| formula | space group | system | theory | remark | result | experiment |
|---|---|---|---|---|---|---|
| monoclinic Tl$_2$BaSn$_2$Te$_4$ | C2/m, no. 12 | -1.5% axial strain in the [010] direction | r2SCAN meta-GGA | - | a-axis length 18.62 angstrom; unit-cell edge length b 4.418 angstrom; lattice constant c 9.076 angstrom; volumetric mass density 6.475 g/cm^3; mean NN distance 3.092 angstrom; shortest Ba–neighbor distance in the first coordination shell 3.438 angstrom | - |
| CaAgZn2 | R3m | - | r2SCAN meta-GGA | - | a-axis length 4.413 angstrom; lattice constant c 15.10 angstrom; volumetric mass density 5.450 g/cm^3; mean NN distance 2.705 angstrom | - |
| Ti2W4CN5 | P3m1 | - | r2SCAN meta-GGA | - | a-axis length 2.878 angstrom; lattice constant c 16.88 angstrom; volumetric mass density 12.52 g/cm^3; mean NN distance 2.157 angstrom | - |
| orthorhombic GeO$_2$ (germanium oxide) | Cmc2$_1$, no. 36 | - | r2SCAN+rVV10 | - | a-axis length 2.862 angstrom; unit-cell edge length b 4.957 angstrom; lattice constant c 9.041 angstrom; volumetric mass density 5.418 g/cm^3; mean NN distance 1.908 angstrom; mean nearest-neighbour (NN) distance of oxygen for a coordination number of 3 1.909 angstrom | GeO2 (amorphous, vitreous): density 3.637 g/cm³ (298 K) |
| B4P3Sb | Amm2 | +0.75% uniaxial strain along [001] | r2SCAN meta-GGA | - | a-axis length 3.327 angstrom; unit-cell edge length b 6.674 angstrom; lattice constant c 9.541 angstrom; volumetric mass density 4.044 g/cm^3; mean NN distance 1.994 angstrom; shortest Sb–neighbor distance in the first coordination shell 2.153 angstrom | - |
| hexagonal YPdAl | P-62m, no. 189 | - | GGA-PBEsol | doubtful | a-axis length 7.069 angstrom; lattice constant c 4.026 angstrom | a = 7.22, c = 3.943 Å (300 K, X-ray powder diffraction) |
| cubic SrAu$_5$ | F-43m, no. 216 | - | r2SCAN meta-GGA | - | a-axis length 7.895 angstrom; volumetric mass density 14.47 g/cm^3; mean NN distance 2.944 angstrom | - |
| trigonal LaScNi$_2$Sn$_2$ | P-3m1, no. 164 | under 2 GPa pressure | r2SCAN meta-GGA | - | a-axis length 4.420 angstrom; lattice constant c 7.269 angstrom; volumetric mass density 7.272 g/cm^3; mean NN distance 2.736 angstrom; shortest La–neighbor distance in the first coordination shell 3.306 angstrom; largest La–ligand distance in the first coordination shell 3.634 angstrom | - |
| tetragonal GaAl$_2$BN$_4$ | I-4, no. 82 | under 2 GPa pressure | r2SCAN meta-GGA | - | a-axis length 4.219 angstrom; lattice constant c 8.361 angstrom; volumetric mass density 4.252 g/cm^3; mean NN distance 1.725 angstrom; shortest Ga–neighbor distance in the first coordination shell 1.927 angstrom; largest Ga–ligand distance in the first coordination shell 1.927 angstrom | - |
| tetragonal Ga$_2$PN | P4/mmm, no. 123 | - | r2SCAN meta-GGA | - | a-axis length 3.354 angstrom; lattice constant c 4.738 angstrom; volumetric mass density 5.747 g/cm^3; mean NN distance 2.369 angstrom; mean nearest-neighbour (NN) distance of gallium for a coordination number of 6 2.371 angstrom | - |
| trigonal Ni$_2$CuAl$_2$ | P3m1, no. 156 | - | r2SCAN meta-GGA | - | a-axis length 3.948 angstrom; lattice constant c 4.834 angstrom; volumetric mass density 5.978 g/cm^3; mean NN distance 2.374 angstrom | - |
| tetragonal In$_3$Ga$_2$AlAs$_6$ | P-4m2, no. 115 | - | r2SCAN meta-GGA | - | a-axis length 4.157 angstrom; lattice constant c 17.72 angstrom; volumetric mass density 5.209 g/cm^3; mean NN distance 2.516 angstrom | - |
| trigonal Rh$_3$Ge$_2$ | P-3m1, no. 164 | - | GGA-PBEsol | - | a-axis length 4.063 angstrom; lattice constant c 5.173 angstrom; volumetric mass density 10.20 g/cm^3; mean NN distance 2.455 angstrom | - |
| rhombohedral Ti$_2$Pt$_2$GeSn | R3m, no. 160 | - | r2SCAN meta-GGA | - | a-axis length 4.286 angstrom; lattice constant c 21.11 angstrom; volumetric mass density 10.05 g/cm^3; mean NN distance 2.580 angstrom | - |
| rhombohedral YAgOS | R-3m, no. 166 | - | r2SCAN meta-GGA | - | a-axis length 3.906 angstrom; lattice constant c 31.58 angstrom; volumetric mass density 5.845 g/cm^3; mean NN distance 2.402 angstrom | - |
| tetragonal Y$_2$ScInN$_4$ | P4/mmm, no. 123 | - | r2SCAN meta-GGA | - | a-axis length 4.768 angstrom; lattice constant c 4.745 angstrom; volumetric mass density 6.058 g/cm^3; mean NN distance 2.373 angstrom | - |